Computed values

compound & symmetry & system & functional & remark & result & measured \\
\hline
O8 Ta1 W2 & Amm2 & ε_[010] = -0.8%, uniaxial & PBEsol & - & calculated E_gap 0.00 eV & - \\
Sr4RhTaO8 & C2/m & +2.25% shear strain between [100] and [010] & PBEsol & - & energy relative to the unstrained structure 1.308 meV per atom; tangential stress 1.347 GPa & - \\
Mo7 Ti1 & C2/m & ε_[001] = -3%, uniaxial & revPBE & - & near-Fermi-level density of states (DOS, window half-width ≈ 0.2 eV) 0.515 states/eV per atom & - \\
orthorhombic ZnGeN2 & - & ε_[010] = -1.5%, uniaxial & PBE & - & mean atomic volume 11.7 Å³/atom & unstrained ZnGeN2 (Pna21): volume = 11.40 Å³/atom (diffraction) \\
Hf2NbC2N & P3m1 & - & PBE & - & formation enthalpy -1.11 eV atom⁻¹ & - \\
PdCoNi2 & F-43m & - & PET-OMat-S (machine-learned potential) & - & formation enthalpy 0.16 eV atom⁻¹ & - \\
Cd2 Se1 Te1 & P3m1 & - & PBE+D3(BJ) & - & formation enthalpy -0.51 eV atom⁻¹ & - \\
Al1 In3 N2 P2 & Cmm2 & - & r2SCAN & - & unit-cell parameter a 7.425 Å; cell length b 7.639 Å; c lattice constant 5.273 Å; ρ 5.123 g/cm3; average distance from each atom to its closest neighbor 2.159 Å & - \\
Nb1 S2 Se2 W1 & P3m1 & - & r2SCAN+rVV10 & - & near-Fermi-level density of states (DOS, window half-width ≈ 0.2 eV) 0.447 states/eV per atom & - \\
SiGe & P3m1 & - & PBEsol0 & - & calculated lowest direct bandgap 1.530 eV & - \\
Mg1 Se2 Zn1 & P3m1 & ε_[0001] = +0.75%, uniaxial & PBEsol & - & average transverse strain -0.217 % & - \\
Hf2VNiSi4 & Pm & - & PET-OMat-S (machine-learned potential) & - & lowest ω_opt(Γ) (< 0 if imaginary) 85.45 cm-1 & - \\
Ga1 N1 & - & - & LDA & without LO-TO splitting & ω_max(Γ) 698 cm-1 & highest zone-centre phonon = 692 cm⁻¹ (300 K, inelastic x-ray scattering) \\
Ba3 O9 Ta1 Ti2 & P4/mmm & ε_[110] = +3%, uniaxial & PBE & - & unit-cell parameter a 4.116 Å; c lattice constant 12.19 Å; ρ 6.703 g/cm3; average distance from each atom to its closest neighbor 2.178 Å; d_min(Ti–first shell) 1.960 Å; longest center-to-vertex distance in the Ti coordination polyhedron 2.138 Å & - \\
Ge4 S1 Se3 & Pm & ε_[100] = +2.4%, uniaxial & HSE06@PBE & - & calculated E_gap 1.61 eV & GeS0.25Se0.75 (alloy, Pnma): band gap = 1.27 eV (nanostructure, diffuse reflectance) \\
O4 Sc1 Ta1 & Cmmm & - & PBE & - & orientationally averaged effective hole mass (harmonic average) 2.227 m0; Voigt–Reuss–Hill shear modulus 93.20 GPa; aggregate Young's modulus Y (VRH) 239.8 GPa & - \\
Al1 La2 O6 Ru1 & R-3 & ε_[0001] = -1%, uniaxial & SevenNet-l3i5 (machine-learned potential) & - & energy relative to the unstrained structure 0.552 meV per atom; uniaxial stress (tension positive) -1.482 GPa & - \\
Hf1 O4 Zr1 & Pc & - & PBEsol & - & conduction-band effective mass 1.87 m0 & - \\
cubic antiperovskite Ca3NP & - & - & r2SCAN & - & lowest ω_opt(Γ) (< 0 if imaginary) 104.8 cm-1 & - \\
Bi2 Se1 Te2 & R3m & ε_[1-100] = -0.8%, uniaxial & GFN1-xTB (tight binding) & - & energy relative to the unstrained structure 0.185 meV per atom; uniaxial stress (tension positive) -0.229 GPa & - \\
As1 Ga3 N1 P1 & P3m1 & -1.2% isotropic strain within the (11-20) plane & PBEsol & - & calculated E_gap 0.00 eV & - \\
wurtzite CdTe & P63mc & - & PBE+D4 & - & calculated lowest direct bandgap 0.725 eV & CdTe (P63mc): band gap = 1.47 eV (film, UV-Vis absorption) \\
body-centered tetragonal Sn & I4/mmm & ε_[100] = -2.4%, uniaxial & SCAN & - & near-Fermi-level density of states (DOS, window half-width ≈ 0.2 eV) 0.512 states/eV per atom; Fermi-surface average of v_F 15.85 10⁵ m/s; uniaxial stress (tension positive) -1.191 GPa & - \\
beta-Ti & - & - & PBE & - & near-Fermi-level density of states (DOS, window half-width ≈ 0.2 eV) 2.318 states/eV per atom; Fermi-surface average of v_F 2.944 10⁵ m/s & - \\
CsO & Immm & - & HSE06@PBE & - & calculated E_gap 3.41 eV & - \\
Cu & - & - & revPBE & - & near-Fermi-level density of states (DOS, window half-width ≈ 0.2 eV) 0.309 states/eV per atom; Fermi-surface average of v_F 10.84 10⁵ m/s; Voigt–Reuss–Hill shear modulus 47.55 GPa; aggregate Young's modulus Y (VRH) 126.8 GPa; c11 159.9 GPa; c12 110.3 GPa & shear modulus = 48.3 GPa (293 K, 99.9% purity), Young's modulus = 117 GPa (fcc), C11 = 170 GPa (fcc, single crystal, listed beside 0 K calculations), C12 = 123 GPa (fcc, single crystal, 298 K) \\
Cu1 Mn1 Se1 Te1 & Cm & - & PBEsol & - & average distance from the Cu site to its 6 nearest neighbors 2.652 Å & - \\
Ni3Fe & R-3m & at 3 GPa & PBEsol & - & mean atomic volume 10.4 Å³/atom & Ni3Fe (Pm-3m) at ambient pressure: volume = 11.14 Å³/atom (diffraction) \\
Se1 Zn1 & P63mc & in the ZnS lattice & LDA & - & calculated E_gap 1.59 eV & unstrained Se1 Zn1 (sphalerite, F-43m): band gap = 2.58 eV (at Γ) \\
Co2 Mg1 O3 & P3m1 & - & PET-OMat-S (machine-learned potential) & - & lowest ω_opt(Γ) (< 0 if imaginary) 82.24 cm-1 & - \\
Mo1 Ni1 Si2 & P21 & - & PET-OMat-S (machine-learned potential) & - & lowest ω_opt(Γ) (< 0 if imaginary) 122.9 cm-1 & - \\
I1 P1 Zn2 & P3m1 & - & MACE-MPA-0+D3(BJ) (machine-learned potential) & - & formation enthalpy -0.37 eV atom⁻¹ & - \\